Calculated properties

Calculations on Na2Ni3Cl8 (No. 166) with r2SCAN+U yield a net spin moment of 0.00 μ_B/atom.
Calculations on C32H32N2 (No. 2) with r2SCAN+rVV10 yield an electron effective mass at 3° from the normal to the ac plane of 2.3 m₀, an effective mass of electrons at an angle of 23° to [10−1] of 8.8 m₀ and an effective mass of electrons at an angle of 3° to [101] of 16 m₀.
Calculations on Co2(AsO4)Cl (No. 11) with r2SCAN+U shifted to the HSE06 gap yield a refractive index at 589 nm at 28° to the c axis of 1.86, a refractive index n along [010] at λ = 589 nm of 1.86 and a refractive index at 589 nm in a direction 29° from the a axis of 1.92.
With r2SCAN shifted to the HSE06 gap, we obtain for La6BO6N3 (No. 63) a n(0) of 2.21, an electronic contribution to the dielectric constant of 4.89, a real refractive index (589 nm) of 2.29, a Δn (long-wavelength limit) of 0.037, a Δn(589 nm) of 0.050 and a direct absorption edge (α = 1 μm⁻¹) of 3.13 eV.
With r2SCAN, we obtain for ScHf2ZnN (P4/mmm) a bulk modulus of 147 GPa.
Calculations on Ag6Al5 (No. 2) with r2SCAN yield a V/N of 16.4 Å^3/atom.
With r2SCAN, we obtain for La2PdGa2 (No. 12) a mean net atomic charge of La from Bader analysis of 1.26 e, a mean net atomic charge of Pd from Bader analysis of -1.22 e and a mean net atomic charge of Ga from Bader analysis of -0.65 e.
Calculations on Pu2Pt3Si5 (Ibam) with r2SCAN yield an average atomic basin volume of plutonium from Bader analysis of 19.7 Å^3, an average atomic basin volume of platinum from Bader analysis of 22.5 Å^3 and an average atomic basin volume of silicon from Bader analysis of 13.2 Å^3.
With r2SCAN+U, we obtain for LiFeGeO4 (No. 74) a hole effective mass along b of 0.83 m₀ and an a-axis hole effective mass of 30 m₀.
With r2SCAN, we obtain for La2FeAl3 (No. 194) a net spin moment of 0.00 μ_B/atom.
With r2SCAN, we obtain for Ti4Ni2P3 (Amm2) an average atomic basin volume of titanium from Bader analysis of 10.1 Å^3, an average atomic basin volume of nickel from Bader analysis of 12.0 Å^3 and an average atomic basin volume of phosphorus from Bader analysis of 17.8 Å^3.
Calculations on ScNbB3 (No. 63) with r2SCAN yield a size of the Nb NMR quadrupolar coupling CQ of 47.6 MHz and a highest Nb NQR frequency of 7.84 MHz.
Calculations on CaAgP (No. 129) with r2SCAN yield an energy above the convex hull of 62 meV per atom, a cohesive energy of 3.59 eV atom⁻¹ and a mass per unit volume of 4.83 g/cm3.
Calculations on C14H17FO4 (No. 2) with r2SCAN+rVV10 yield an energy above the convex hull of 171 meV per atom, a cohesive energy of 4.80 eV atom⁻¹ and a mass per unit volume of 1.48 g/cm3.
With r2SCAN, we obtain for KC4O2F2 (No. 13) an effective mass of electrons at an angle of 2° to the crystallographic c axis of 0.96 m₀ and an electron eff. mass (2° off the (100) normal) of 1.2 m₀.
With r2SCAN, we obtain for HfPt3Al (No. 12) an imaginary part of the interband dielectric function at 3 eV of 13 and an imaginary part of the interband dielectric function at 5 eV of 12.
With r2SCAN, we obtain for MoMn (No. 166) a minimum Mn–Mn interatomic distance of 2.37 Å, a minimum Mo–Mo interatomic distance of 2.48 Å and a first-neighbor distance r(Mo–Mn) of 2.51 Å.
With r2SCAN+U+rVV10, we obtain for RbKCuCl4 (No. 11) a n(Cl 3p) per atom summed over filled states of 5.7 and an occupied Cl 3p band center relative to the valence band maximum of -1.46 eV.
With r2SCAN, we obtain for Pd4GaSi (No. 62) an ωp of 4.60 eV, a Fermi velocity vF (rms) of 6.14 ×10⁵ m/s, a bulk resistivity × electron mean free path of 15.2 ×10⁻¹⁶ Ω m², a ħω_p,min of 3.95 eV, a maximum plasma frequency of 5.42 eV and a product of bulk resistivity and mean free path (ρ0λ) along the optimal axis of 11.1 ×10⁻¹⁶ Ω m².
With r2SCAN, we obtain for AgIr2S4 (Fd-3m) (remark: metallic, and in good metals electrons carry most of the heat) a ratio of bulk to shear moduli (K/G) of 3.72, a compressional wave velocity of 4.43 km s⁻¹, a vt of 1.97 km s⁻¹, a Debye-averaged speed of sound of 2.23 km s⁻¹, a θD of 250 K and a κL,min of 0.67 W/mK.
With r2SCAN, we obtain for Fe2IrPt6 (No. 69) a mean net atomic charge of Fe from Bader analysis of 0.99 e, a mean net atomic charge of Ir from Bader analysis of -0.16 e and a mean net atomic charge of Pt from Bader analysis of -0.30 e.
Calculations on VWMnCo9 (No. 160) with r2SCAN yield a density of states at the Fermi energy of 0.75 per eV per atom.
Calculations on CsLiBeH4 (No. 11) with r2SCAN shifted to the HSE06 gap yield a refractive index at 589 nm in a direction 25° from the a axis of 1.66, a refractive index n along [010] at λ = 589 nm of 1.67 and a refractive index at 589 nm at 27° to the c axis of 1.68.
With r2SCAN, we obtain for K3Au5Pb (No. 74) a mean net atomic charge of K from Bader analysis of 0.77 e, a mean net atomic charge of Au from Bader analysis of -0.46 e and a mean net atomic charge of Pb from Bader analysis of -0.01 e.
Calculations on C6H6Cl3N3O2 (No. 14) with r2SCAN+rVV10 yield a mean net atomic charge of C from Bader analysis of 0.84 e, a mean net atomic charge of H from Bader analysis of 0.33 e, a mean net atomic charge of O from Bader analysis of -1.26 e, a mean net atomic charge of N from Bader analysis of -1.32 e and a mean net atomic charge of Cl from Bader analysis of -0.18 e.
Calculations on Ba4Ir3TaO12 (No. 166) with r2SCAN + spin-orbit coupling yield a SOC-induced valence-band spin splitting of 0.00 meV, an α (VB spin splitting) of 0.00 eV Å, a spin splitting of the conduction band of 0.00 meV and a conduction-band spin-splitting coefficient α of 0.00 eV Å.
With r2SCAN, we obtain for Sc6Mg5Sn (No. 65) a Sc 3d partial density of states at the Fermi level per eV per Sc atom of 1.14, a Sn 5s partial density of states at the Fermi level per eV per Sn atom of 0.007 and a Sn 5p partial density of states at the Fermi level per eV per Sn atom of 0.15.
With r2SCAN, we obtain for β-Cu2As2O7 a Néel transition temperature of 56 K, a mean-field estimate of the ordering temperature of 93 K, an asymptotic Curie temperature of -93 K, a magnon energy bandwidth of 55 meV, a highest magnon speed of 30 km s⁻¹ and a slowest magnon speed of 2.1 km s⁻¹. As measured, Cu2As2O7 (C2/c) has a Néel temperature of 10 K (roughly, from the magnetic susceptibility, on a single crystal).
Calculations on Li2RaP2 (No. 139) with HSE06 yield a calculated band gap of 0.93 eV.
With r2SCAN+U+rVV10, we obtain for gamma-FeO(OH) (No. 36) an average atomic basin volume of iron from Bader analysis of 7.7 Å^3, an average atomic basin volume of oxygen from Bader analysis of 13.8 Å^3 and an average atomic basin volume of hydrogen from Bader analysis of 1.5 Å^3.
With r2SCAN shifted to the HSE06 gap + spin-orbit coupling, we obtain for BaTlBi (No. 156) a calculated absorption edge offset above Eg of 0.11 eV, a direct absorption edge (α = 10 μm⁻¹) of 0.50 eV, a direct optical absorption coefficient α at λ = 589 nm of 50 per μm and an ideal PCE at 0.5 μm absorber thickness (direct transitions only) of 3.9 %.
With r2SCAN, we obtain for La8In2Bi (No. 12) a main component Vzz of the EFG tensor at In of 5.39 ×10²¹ V/m², a (Vxx − Vyy)/Vzz at the In site of 0.11, a size of the In NMR quadrupolar coupling CQ of 101 MHz, a highest In NQR frequency of 16.8 MHz, a main component Vzz of the EFG tensor at Bi of 9.47 ×10²¹ V/m² and a (Vxx − Vyy)/Vzz at the Bi site of 0.91.